Simulation summary

Compound  Symmetry  System  Theory  Volume [Å³ per atom]  experiment
rhodium aluminum gallium silicide (Rh₄AlGaSi₄)  #12  -  PBEsol  14.4  -
A15 V$_3$Pt  -  under uniaxial strain of -1.5% in the [110] direction  r²SCAN+SOC  13.6  unstrained V3Pt (Pm-3n): volume = 13.95 Å³/atom (diffraction)